In₂Ga₆Se₇S (space group P3m1) ((0001) in-plane biaxial strain of +1%, no out-of-plane cell relaxation) was studied in r²SCAN+D3(BJ), where its average nearest-neighbor distance equals 2.493 angstrom, its shortest In–neighbor distance in the first coordination shell equals 2.601 angstrom and its d_max from In to its first coordination shell equals 2.612 angstrom.
MgZn₂F₆ (space group P3̄1m) was studied in r²SCAN+D4, where its V/N equals 11.0 Å3/atom.
IrRh₂ (space group Immm) was studied in WC, where its DOS within ~0.2 eV of EF equals 1.120 states/eV per atom and its average electron speed at the Fermi level equals 4.939 10⁵ m/s.
Within PBEsol, CsNaLiSb (space group R3m) is found to have a formation enthalpy of -0.46 eV per atom.
Within SevenNet-l3i5 (machine-learned potential), LaCu₂GeSi (space group I4mm) is found to have an incompressibility of 97 GPa.
Br₂ICl (space group C2/m) ((001) in-plane biaxial strain of +3%, no out-of-plane cell relaxation) was studied in rVV10 (remark: doubtful: it relaxed to a cell whose proportions differ from the given one's by over 8%), where its strain energy Es equals 5.966 meV per atom and its mean biaxial stress (tension positive) equals 0.900 GPa.
Within r²SCAN+D3(BJ), As₄Se₅ (space group P2₁/m) (at 3 GPa) is found to have a minimum optical phonon frequency ω_min at the Γ point (imaginary modes negative) of 23.29 cm-1.
NaHBrI (space group Pm) was studied in PBEsol, where its V/N equals 30.3 Å3/atom.
Zr₅Ta (space group P6̄2m) (keeping the Ti₅Ta lattice) was studied in optB88-vdW (remark: doubtful), where its DOS within ~0.2 eV of EF equals 1.234 states/eV per atom.
Ni₄InGe₃ (space group Im3̄m) (keeping the Ni₄AlGe₃ lattice) was studied in PBEsol, where its total magnetic moment per atom equals 0.00 μ_B/atom.
MgHf3N (space group Pm-3m) was studied in SevenNet-0 (machine-learned potential), where its formation enthalpy equals -0.80 eV per atom.
ScAuOSe (space group Cmme) was studied in HSE06 (remark: without LO-TO splitting), where its maximum zone-center phonon frequency (no LO-TO splitting) equals 513 cm-1.
Within PBEsol, alpha-stannous sulfide (at 3 GPa) (remark: without LO-TO splitting) is found to have a maximum zone-center phonon frequency (no LO-TO splitting) of 281 cm-1.
CuAl₄Si (space group R3̄m) was studied in HSE03 (remark: doubtful: the k-mesh, or the interpolation on it, may be too coarse), where its DOS within ~0.2 eV of EF equals 0.289 states/eV per atom.
Within vdW-DF3-opt2, TaNbCuAl₃ (space group R3m) (under uniaxial strain of +2% in the [11̄00] direction) is found to have a V/N of 15.1 Å3/atom.
Within AM05, A15 Nb₃Ir (ε_biax = +0.5% in the (001) plane) is found to have a V/N of 16.9 Å3/atom. When unstrained Nb3Ir (Pm-3n) is measured, the volume is 16.89 Å³/atom (diffraction).
Cr₂Co (space group Fd3̄m) (ε_biax = -0.5% in the (111) plane) was studied in LDA, where its calculated band gap equals 0.00 eV.
Within PBEsol, AgNiSn (space group P4/nmm) is found to have a formation enthalpy of -0.05 eV per atom.
Within HSE06, CaPd₂Sn (space group R3̄m) (under uniaxial strain of +4.5% in the [11̄00] direction) (remark: without LO-TO splitting) is found to have a maximum zone-center phonon frequency (no LO-TO splitting) of 220 cm-1.
Within PET-OMAD-S (machine-learned potential), InAl₅As₃Sb₃ (space group P3m1) (ε_biax = -1% in the (112̄0) plane) is found to have a V/N of 26.5 Å3/atom.
Within TM, Fr₂WOCl₅ (space group I4mm) is found to have a calculated band gap of 0.00 eV.
Within PET-OMat-S (machine-learned potential), Hg4ZnSe5 (space group R3m) is found to have a formation enthalpy of -0.28 eV per atom.
Within PBEsol, Sc₄HfTiIr₆ (space group C2/m) is found to have a DOS within ~0.4 eV of EF of 0.490 states/eV per atom, a modulus of rigidity (Hill average) of 83.67 GPa, a Hill-averaged Young's modulus of 219.6 GPa, a maximum phonon frequency at Γ (simulation cell) of 294.3 cm-1, a ΔE_mix vs. Cmmm Sc₂HfIr₃ and Cmmm Sc₂TiIr₃ of 4.677 meV per atom and a VRH Poisson's ratio of 0.312.
Within DD-r²SCANH, chalcopyrite ZnSiP2 (space group I-42d) (-1% biaxial strain in the (100) plane) is found to have a calculated smallest valence-to-conduction band gap at the same k-point of 1.916 eV. In the lab, unstrained ZnSiP2 (I-42d) shows a smallest direct gap of 2.96 eV (300 K, electroreflectance).
Within LDA, Cd2STe (space group Pmn21) (remark: without LO-TO splitting) is found to have a maximum zone-center phonon frequency (no LO-TO splitting) of 298 cm-1.
In₅NP₄ (space group R3m) was studied in HISS, where its calculated band gap equals 0.30 eV.
Within r²SCAN+D3(BJ), Ga₃ScO₆ (space group R3̄) (remark: without LO-TO splitting) is found to have a maximum zone-center phonon frequency (no LO-TO splitting) of 751 cm-1.
Within rigid-ion Morse (force field), Mg₂Zn₂SnGeO₈ (space group C2/m) (remark: without LO-TO splitting) is found to have a maximum zone-center phonon frequency (no LO-TO splitting) of 816 cm-1.
Zr₃BC₃ (space group P4/mmm) was studied in MS-B86bl, where its DOS within ~0.2 eV of EF equals 0.208 states/eV per atom.
LaAlSe2 (space group Pmn21) was studied in PBEsol+D3, where its formation enthalpy equals -1.41 eV per atom.
TaCuGaAl (space group Pmmm) was studied in PET-MAD-S 1.6 (machine-learned potential), where its V/N equals 14.5 Å3/atom.
güggenite (MgCu₂O₃) was studied in TM, where its DOS within ~0.4 eV of EF equals 0.378 states/eV per atom.